DFT results

Compound & Space group & Method & Calculated band gap [eV] & measured \\
\hline
zinc phosphide ZnP$_{2}$ & Pna2$_{1}$ & HSE06 & 2.15 & ZnP2 (P41212): band gap = 2.14 eV (300 K, indirect absorption edge) \\
GaAlS3 & R3m & HSE06 & 3.13 & - \\
P$_{4}$O$_{6}$ & P2$_{1}$/m & HSE06 & 4.82 & - \\
Sc$_{5}$O$_{3}$N$_{3}$ & Cmcm & HSE06 & 1.88 & - \\
Y$_{3}$As$_{5}$O$_{12}$ & I$\bar{4}$3m & HSE06 & 4.60 & - \\
hafnium tantalum oxide HfTa$_{2}$O$_{7}$ & C2/c & HSE06 & 4.92 & - \\
Ca$_{2}$PbSnSi$_{2}$O$_{10}$ & P2$_{1}$ & r2SCAN & 2.11 & - \\
CdAl$_{2}$SiP$_{4}$ & Cmc2$_{1}$ & HSE06 & 1.76 & - \\
barium hafnium sulfide Ba$_{7}$Hf$_{8}$S$_{23}$ & Pc & HSE06 & 0.00 & - \\
sodium niobium oxide Na$_{13}$Nb$_{4}$O$_{17}$ & P$\bar{1}$ & r2SCAN & 1.64 & - \\
Th$_{2}$GeAs & R$\bar{3}$m & r2SCAN & 0.00 & - \\
Cs$_{2}$SbOF$_{5}$ & Cm & an optimally tuned hybrid with spin-orbit coupling & 6.86 & - \\